* rutile (TiO2), +1.5% biaxial strain in the (001) plane, other dimensions held: Buckingham (force field) (remark: without LO-TO splitting) top optical phonon 817 cm-1; vs experimental value: unstrained TiO2 (rutile, P42/mnm): highest zone-centre phonon = 826 cm⁻¹ (B2g, highest Raman-active mode)
* SrB6 (Pm-3m, #221): GGA-PBE shear modulus (Hill average) 110.6 GPa, Young's modulus (Hill average) 265.4 GPa, elastic constant C11 413.7 GPa, elastic constant C12 14.22 GPa, elastic constant C44 72.77 GPa, Poisson's ratio (Hill average) 0.200
* GaIn2BiO6 (R3, #146): vdW-DF energy of formation -1.52 eV/atom
* ordered Sc0.5Ga0.5N (P3m1, #156): revPBE volume 13.5 Å³/atom
* CrNbN2 (P4/mmm), +1.6% uniaxial strain along [001]: GGA-PBEsol mean transverse strain -0.226 %
* In3PAs2 (Imm2, #44): r²SCAN hole mass (harmonic mean over directions) 0.077 m_e
* GaIn3N3As (P3m1, #156): r²SCAN (remark: without LO-TO splitting) top optical phonon 553 cm-1
* NiCo4Fe5 (R-3m, #166): GGA-PBEsol net moment 2.10 μB/atom; vs experimental value: NiCo4Fe5 (alloy, Im-3m): saturation moment per atom = 2.126 μB (300 K, VSM saturation at room temperature)
* HfSiO4 (C2/m, #12): r²SCAN volume 11.1 Å³/atom; vs experimental value: HfSiO4 (I41/amd): volume = 10.73 Å³/atom (diffraction)
* ordered CdSe0.5Te0.5 (R3m, #160): bond-order (force field) energy relative to the P-4m2 structure 8.98 meV/atom
* Ta3Ge4Si2 (C222), +1% uniaxial strain along [001]: PET-MAD-S 1.6 (machine-learned potential) energy relative to the unstrained cell 1.525 meV/atom, uniaxial stress, positive in tension 3.186 GPa
* zinc-blende AlAs: GFN1-xTB (tight binding) (remark: without LO-TO splitting) top optical phonon 338 cm-1; vs experimental value: highest zone-centre phonon = 363 cm⁻¹ (zinc blende, Raman)
* PtPdSi (Amm2), -0.8% biaxial strain in the (001) plane: DFT-LDA density of states within about 0.2 eV of the Fermi level 0.206 states/eV per atom
* Sr3ZrTi2O9 (Cmmm), -1.5% biaxial strain in the (001) plane: r²SCAN computed smallest direct gap 2.895 eV
* 8H-ZnS, -0.75% uniaxial strain along [0001]: HSE06@PBE computed band gap 3.18 eV; vs experimental value: unstrained ZnS (8H, P63mc): band gap = 3.83 eV
* TaScO4 (C2/c, #15), at 10 GPa: DFT-LDA computed band gap 3.75 eV
* In2PAs (P-4m2), +1.2% shear strain between [110] and [001]: HSE computed smallest direct gap 0.921 eV
* Si-I: CHGNet 0.3.0 (machine-learned potential) shear modulus (Hill average) 41.96 GPa, Young's modulus (Hill average) 104.9 GPa, elastic constant C11 118.3 GPa, elastic constant C12 45.74 GPa, elastic constant C44 46.24 GPa, Poisson's ratio (Hill average) 0.250; vs experimental value: shear modulus = 66.5 GPa, Young's modulus = 170 GPa, C11 = 165.8 GPa (diamond cubic, single crystal, 298 K, p-type, 410 ohm cm), C12 = 65 GPa (cubic, single crystal), C44 = 79.62 GPa (single crystal, 300 K), Poisson's ratio = 0.28 (diamond cubic, 300 K, (100) orientation)
* ordered Mg0.75Zn0.25O (C2/m, #12), +1% biaxial strain in the (001) plane: rigid-ion Morse (force field) energy relative to the unstrained cell 1.929 meV/atom, mean in-plane stress, positive in tension 3.223 GPa
* ordered Mg0.5Zn0.5O (R-3m, #166): rigid-ion Morse (force field) energy relative to the P-4m2 structure -117.0 meV/atom
* NaYBi6 (P4/mmm), -2% biaxial strain in the (001) plane: GGA-PBEsol (remark: doubtful) energy relative to the unstrained cell 3.330 meV/atom
* YGa2N3 (P-3m1): r2SCAN+rVV10 (remark: without LO-TO splitting) top optical phonon 641 cm-1
* Mg2Li2CS (P4mm, #99): PET-MAD-S 1.6 (machine-learned potential) (remark: without LO-TO splitting) top optical phonon 530 cm-1
* BiTl2SbTe4 (C2/m, #12), +1.5% uniaxial strain along [100]: revTPSS computed smallest direct gap 0.375 eV
* Co3RuSi4 (R3, #146), +1.5% biaxial strain in the (0001) plane: GGA-PBEsol computed band gap 0.00 eV
* AlGa2Sc2N5 (R3m, #160): SevenNet-0 (machine-learned potential) energy of formation -1.03 eV/atom
* WTi3Si8 (Amm2, #38): GGA-PBEsol density of states within about 0.4 eV of the Fermi level 0.410 states/eV per atom
* CoNiSi4 (R-3m): r²SCAN volume 12.6 Å³/atom
* WTa3C2 (P-3m1, #164), P-3m1 order with 25% unlike pairs: PET-MAD-S 1.6 (machine-learned potential) energy of formation -0.56 eV/atom
* SiO2 (C2/c), +3% uniaxial strain along [001]: HSE06@PBE computed smallest direct gap 7.263 eV; vs experimental value: unstrained SiO2 (P42/mnm): optical gap = 8.75 eV (single crystal, 290 K, optical absorption threshold)
* γ-Ge3N4 (Fd-3m, #227): SevenNet-l3i5 (machine-learned potential) volume 10.3 Å³/atom
* HfZr3O8 (Cmmm): GGA-PBEsol density 6.355 g/cm³, mean distance to the nearest neighbour 2.085 Å, lattice constant a 6.845 Å, lattice constant b 6.852 Å, lattice constant c 6.464 Å, mean distance from the Zr site to its 6 nearest neighbours 2.098 Å